r2SCAN+rVV10 predicts that Ba3NiSb2O9 (P63mc) has a spin moment of Ni of 1.61 μB.

HSEsol gives Na2O13Ti6 (C2/m) a lattice constant a of 14.991 Å, a lattice constant b of 3.700 Å, a lattice constant c of 9.097 Å and a cell angle β of 98.98 degrees.

r²SCAN predicts that MnP-type IrSi (Pnma) has a cohesive energy of 6.63 eV per atom.

GGA-PBEsol gives GeK4P4S12 (C2/c) a formation energy of -0.68 eV per atom.

As measured, As4S3 (Pnma) has a = 9.12, b = 7.99, c = 10.1 Å (diffraction, on the paper's own axes). r²SCAN gives dimorphite (As4S3) a lattice constant a of 9.403 Å, a lattice constant b of 8.267 Å and a lattice constant c of 10.547 Å.

rev-vdW-DF2 gives post-perovskite CaIrO3 a formation energy of -1.87 eV per atom.

Measurements on Ba3O8V2 (R-3m) find an optical gap of 3.57 eV (powder, diffuse reflectance edge). HSE06 with spin-orbit coupling gives gurimite (Ba3O8V2) (structure relaxed at the r²SCAN level) a computed least direct gap of 5.55 eV.

CAM-B3LYP gives scheelite-type BaWO4 (I41/a) (on the r2SCAN structure) a computed band gap of 9.54 eV.

optB86b-vdW gives H3O4P (P2_1/c) a computed band gap of 5.95 eV.

Measurements on ClNaO3 (P213) find a volume of 14.05 Å³/atom (diffraction). PET-OMATPES (a learned potential that was trained on r2SCAN), at its own relaxed structure and not DFT's gives cubic ClNaO3 a volume of 13.7 Å³ per atom.

HSE gives MgCu2-type HfMo2 a magnetic moment of 0.00 μB per atom.

When MnPSe3 (R-3) is measured, a = 6.394, c = 20.019 Å (100 K). revTPSS gives MnPSe3 (R-3) (remark: it relaxed far from the starting structure) a lattice constant a of 6.344 Å and a lattice constant c of 25.597 Å.

In experiments on O3Y2 (Ia-3), the volume is 14.87 Å³/atom (diffraction). r²SCAN predicts that cubic O3Y2 (Ia-3) has a volume of 14.9 Å³ per atom.

RPBE gives Mn3Sn (P6_3/mmc) a formation energy of 0.07 eV per atom.

LAK gives bismuthinite (Bi2S3) (remark: from a calculation that gave no moduli) an elastic constant C11 of 26.1 GPa, an elastic constant C12 of 14.2 GPa, an elastic constant C13 of 13.6 GPa, an elastic constant C33 of 43.2 GPa, an elastic constant C44 of 26.3 GPa and an elastic constant C66 of -1.8 GPa.

Experiment gives AlHO2 (Pmn21) a = 2.83 Å (single crystal, 295 K, single-crystal X-ray diffraction, on the paper's own axes). MS2 predicts that delta-AlHO2 (Pmn2_1) has a lattice constant a of 2.830 Å, a lattice constant b of 4.259 Å and a lattice constant c of 4.724 Å.

In the lab, Ba3S7Zr2 (P42/mnm) shows a band gap of 1.28 eV (single crystal, 295 K, photoluminescence peak). HSEsol gives Ba3S7Zr2 (P4_2/mnm) a computed least direct gap of 1.61 eV.

r2SCAN+D3 predicts that half-Heusler CoHfSb (F-43m) has a formation energy of -0.72 eV per atom.

In the lab, FeO3Sm (Pnma) shows a = 5.592, b = 7.706, c = 5.398 Å (diffraction, on the paper's own axes). r²SCAN gives orthoferrite FeO3Sm a lattice constant a of 5.621 Å, a lattice constant b of 7.695 Å and a lattice constant c of 5.375 Å.

Measurements on BaLa2O5Zn (I4/mcm) find a = 6.91, c = 11.598 Å (tetragonal, x-ray powder Rietveld refinement). B3LYP predicts that BaLa2O5Zn (I4/mcm) has a lattice constant a of 6.983 Å and a lattice constant c of 11.725 Å.

r2SCAN0 predicts that BIn2O12P3 (P6_3/m) (structure relaxed at the r²SCAN level) has a computed band gap of 7.24 eV.

vdW-DF2 gives CsSnI3 (Pnma) (remark: it relaxed far from the starting structure) a formation energy of -1.03 eV per atom.

As measured, Si2Th (P6/mmm) has a = 4.136, c = 4.126 Å (AlB2 type, high-temperature phase). SCAN predicts that Si2Th (P6/mmm) has a lattice constant a of 4.088 Å and a lattice constant c of 4.176 Å.

revPBE+D3 gives Sm-211 (BaCuO5Sm2) an electronic permittivity of 6.57.

In experiments on BO2Rb (R-3c), a = 13.157, c = 7.743 Å (293 K). revPBE gives BO2Rb (R-3c) a lattice constant a of 13.484 Å and a lattice constant c of 8.407 Å.

When CdEr2S4 (Fd-3m) is measured, a = 11.135 Å (spinel). r2SCAN+rVV10 predicts that CdEr2S4 (Fd-3m) has a lattice constant a of 11.109 Å.

HSE gives high-temperature GeS2 a computed least direct gap of 3.54 eV.

vdW-DF3-opt2 gives B6Ce (Pm-3m) a magnetic moment of 0.11 μB per atom.

HSEsol gives MnI2 (P-3m1) (remark: in its own antiferromagnetic order) a magnetic moment of 0.00 μB per atom.

When BaTiO3 (P4mm) is measured, the formation enthalpy is -1659.8 kJ/mol (298 K). HSEsol predicts that tetragonal BaTiO3 (P4mm) has a formation energy of -3.35 eV per atom.

As measured, NU (Fm-3m) has a formation enthalpy of -1.503 eV/atom (298 K, recommended weighted average, calorimetry). optB88-vdW gives rock-salt NU a formation energy of -1.53 eV per atom.

In experiments on BaEr2CuO5 (Pnma), the volume is 13.40 Å³/atom (diffraction). DFT-LDA predicts that BaEr2CuO5 (Pnma) has a volume of 12.6 Å³ per atom.